AuCl3 (space group No. 14) was studied in GW (G0W0@r²SCAN), where its theoretical band gap equals 3.62 eV.
Within DFT-HSE06, WCl6 (space group No. 162) is found to have a theoretical band gap of 2.48 eV.
Al5CuRh4 (space group No. 123) (+2.4% biaxial strain in the (001) plane) was studied in HSEsol, where its theoretical band gap equals 0.00 eV.
TlSr3 (space group No. 123) was studied in DFT-HSE06, where its theoretical band gap equals 0.00 eV.
chalcopyrite GaCuS2 (-3.6% biaxial strain in the (110) plane) was studied in B1WC, where its theoretical band gap equals 2.20 eV. Measurements on unstrained GaCuS2 (chalcopyrite, I-42d) find a band gap of 2.4 eV (direct).
Within DFT-PBEsol, foordite (SnNb2O6) is found to have a theoretical band gap of 1.72 eV. As measured, SnNb2O6 (C2/c) has a band gap of 2.4 eV.
Ca2N2S (space group No. 15) was studied in DFT-HSE06 (remark: doubtful), where its theoretical band gap equals 0.37 eV.
Within DFT-PBEsol, Nb3VCr2Co2 (space group Cmcm) is found to have a theoretical band gap of 0.00 eV.
Within DFT-HSE06, InGa3Al3Sb7 (space group R3m) is found to have a theoretical band gap of 0.72 eV.
Within HSE06+SOC, Ga2Co2Se5 (space group No. 164) (at 4.5 GPa) is found to have a theoretical band gap of 0.00 eV.
CsIH6 (space group R-3m) was studied in MS1, where its theoretical band gap equals 1.23 eV.
Within DFT-HSE06, MnRbSb (space group No. 129) (on the lattice of RbMnAs) (remark: doubtful: this method may have relaxed the cell to another structure than the given one) is found to have a theoretical band gap of 0.00 eV.
ICl3 (space group No. 2) was studied in HSE06+D3, where its theoretical band gap equals 2.92 eV.
MoSSe (space group No. 156) was studied in HSE06+D3(BJ), where its theoretical band gap equals 1.02 eV. As measured, MoSSe (Janus 1H monolayer, P3m1) has an optical gap of 1.75 eV (monolayer, 77 K, photoluminescence).
Within DFT-HSE06, Ca2Cs4Cl4IBr3 (space group No. 38) is found to have a theoretical band gap of 5.46 eV.
Within HSE12, OsLiCs2C6N6 (space group No. 225) (remark: doubtful: the run may have ended in a false, metastable or unconverged electronic or spin state) is found to have a theoretical band gap of 0.00 eV.
GdOH (space group No. 166) (+3% biaxial strain in the (0001) plane, other dimensions held) was studied in DFT-r2SCAN, where its theoretical band gap equals 2.92 eV.
Within WC, Y3AlO6 (space group R3) is found to have a theoretical band gap of 4.58 eV.
Li2HAsS4 (space group No. 1) was studied in DFT (LDA), where its theoretical band gap equals 1.78 eV.
InPTe (space group No. 12) was studied in HSEsol, where its theoretical band gap equals 0.00 eV.
GaIn5P3Sb3 (space group No. 156) (on the lattice of In5GaAs3Sb3) was studied in HSE12, where its theoretical band gap equals 0.00 eV.
W2HfTa (space group No. 225) was studied in DFT-HSE06, where its theoretical band gap equals 0.00 eV.
Within LDA (VWN), La2GeI2 (space group No. 166) (at 2 GPa) is found to have a theoretical band gap of 0.21 eV.
Rb4CsH5 (space group R-3m) was studied in DFT-HSE06, where its theoretical band gap equals 3.68 eV.